Computed values

Mn6O5F7 (Amm2)
functional: HSE06 hybrid DFT
size of the largest magnetic moment inside any manganese atomic sphere: 3.61 μ_B
size of the largest magnetic moment inside any oxygen atomic sphere: 0.10 μ_B

KMgUBr6 (P-31c)
functional: HSE06 hybrid DFT
size of the largest magnetic moment inside any uranium atomic sphere: 2.79 μ_B

LiCd4F10 (C2/m, No. 12)
functional: HSE06 hybrid DFT
size of the largest magnetic moment inside any fluorine atomic sphere: 0.48 μ_B

MgMnSiO5 (P-1)
functional: HSE06 hybrid DFT
size of the largest magnetic moment inside any manganese atomic sphere: 2.54 μ_B

Ra2MnB6O12 (R-3, No. 148)
functional: HSE06 hybrid DFT
size of the largest magnetic moment inside any manganese atomic sphere: 4.34 μ_B

LiNiAsO4 (Pnma, No. 62)
functional: HSE06 hybrid DFT
size of the largest magnetic moment inside any nickel atomic sphere: 1.73 μ_B

AgRu(SO4)2 (C2/m)
functional: HSE06 hybrid DFT
size of the largest magnetic moment inside any ruthenium atomic sphere: 0.65 μ_B

SrY(BO3)2 (C2/c, No. 15)
functional: HSE06 hybrid DFT
size of the largest magnetic moment inside any oxygen atomic sphere: 0.17 μ_B

Fe3OF5 (Pm, No. 6)
functional: HSE06 hybrid DFT
size of the largest magnetic moment inside any iron atomic sphere: 3.99 μ_B
size of the largest magnetic moment inside any oxygen atomic sphere: 0.29 μ_B

CoSO4 (Cmcm)
functional: HSE06 hybrid DFT
size of the largest magnetic moment inside any cobalt atomic sphere: 2.63 μ_B
experiment: ordered moment 3.3 μB (CrVO4 type, for Co)

SrCu3Ti4O12 (Im-3)
functional: HSE06 hybrid DFT
size of the largest magnetic moment inside any copper atomic sphere: 0.74 μ_B

CsRb2WCl8 (P-1, No. 2)
functional: HSE06 hybrid DFT
size of the largest magnetic moment inside any tungsten atomic sphere: 0.60 μ_B

YCrO3 (C2/c, No. 15)
functional: HSE06 hybrid DFT
size of the largest magnetic moment inside any chromium atomic sphere: 2.38 μ_B
experiment: YCrO3 (orthorhombic perovskite, Pnma): ordered moment 2.45 μB (for Cr, 12 K, neutron powder diffraction)

Yb2Be2NiSi2O10 (P21/c, No. 14)
functional: HSE06 hybrid DFT
size of the largest magnetic moment inside any nickel atomic sphere: 1.71 μ_B
size of the largest magnetic moment inside any ytterbium atomic sphere: 0.99 μ_B

VO(SO4)·5H2O (Pmn21, No. 31)
functional: HSE06 hybrid DFT
size of the largest magnetic moment inside any vanadium atomic sphere: 0.72 μ_B
size of the largest magnetic moment inside any oxygen atomic sphere: 0.12 μ_B

SnMoO2 (P2/c)
functional: HSE06 hybrid DFT
size of the largest magnetic moment inside any molybdenum atomic sphere: 1.69 μ_B

FeO (C2/c)
functional: HSE06 hybrid DFT
size of the largest magnetic moment inside any iron atomic sphere: 3.40 μ_B
experiment: FeO (Fm-3m): ordered moment 4.03 μB (for Fe, for the composition Fe₀.₉₉O, at 8 K, by neutron diffraction, on a powder)

Rb2NbI4Cl2 (C2/m)
functional: HSE06 hybrid DFT
size of the largest magnetic moment inside any niobium atomic sphere: 0.62 μ_B

Ag2H2F5 (C2/m, No. 12)
functional: HSE06 hybrid DFT
size of the largest magnetic moment inside any silver atomic sphere: 0.32 μ_B
size of the largest magnetic moment inside any fluorine atomic sphere: 0.14 μ_B

Cs2GeVF6 (Fm-3m, No. 225)
functional: HSE06 hybrid DFT
size of the largest magnetic moment inside any vanadium atomic sphere: 2.31 μ_B

Ba3Tc2O9 (R-3m, No. 166)
functional: HSE06 hybrid DFT
size of the largest magnetic moment inside any technetium atomic sphere: 0.47 μ_B

NiMnV2O7 (C2, No. 5)
functional: HSE06 hybrid DFT
size of the largest magnetic moment inside any manganese atomic sphere: 4.12 μ_B
size of the largest magnetic moment inside any nickel atomic sphere: 1.72 μ_B

RuP3O9 (C2/c, No. 15)
functional: HSE06 hybrid DFT
size of the largest magnetic moment inside any ruthenium atomic sphere: 0.64 μ_B

HfCo2SiC (Cmcm, No. 63)
functional: HSE06 hybrid DFT
size of the largest magnetic moment inside any cobalt atomic sphere: 1.00 μ_B
size of the largest magnetic moment inside any hafnium atomic sphere: 0.13 μ_B

YbPa3O8 (Pm-3m, No. 221)
functional: HSE06 hybrid DFT
size of the largest magnetic moment inside any ytterbium atomic sphere: 0.69 μ_B
size of the largest magnetic moment inside any protactinium atomic sphere: 0.56 μ_B

AgCu2PdCl8 (P2/m, No. 10)
functional: HSE06 hybrid DFT
size of the largest magnetic moment inside any copper atomic sphere: 0.64 μ_B
size of the largest magnetic moment inside any silver atomic sphere: 0.41 μ_B
size of the largest magnetic moment inside any chlorine atomic sphere: 0.15 μ_B

CaPbCoF6 (P-31c, No. 163)
functional: HSE06 hybrid DFT
size of the largest magnetic moment inside any cobalt atomic sphere: 2.66 μ_B

CuNi2F6 (P42/mnm, No. 136)
functional: HSE06 hybrid DFT
size of the largest magnetic moment inside any nickel atomic sphere: 1.75 μ_B
size of the largest magnetic moment inside any copper atomic sphere: 0.84 μ_B

BiMn2PtO8 (Cmmm, No. 65)
functional: HSE06 hybrid DFT
size of the largest magnetic moment inside any manganese atomic sphere: 3.08 μ_B

CdPtRh2O6 (Cmmm)
functional: HSE06 hybrid DFT
size of the largest magnetic moment inside any rhodium atomic sphere: 0.44 μ_B
size of the largest magnetic moment inside any oxygen atomic sphere: 0.16 μ_B
size of the largest magnetic moment inside any platinum atomic sphere: 0.15 μ_B

Mn2Ti3O8 (C2/m, No. 12)
functional: HSE06 hybrid DFT
size of the largest magnetic moment inside any manganese atomic sphere: 4.23 μ_B

Na2TlCeI6 (R3, No. 146)
functional: HSE06 hybrid DFT
size of the largest magnetic moment inside any cerium atomic sphere: 1.01 μ_B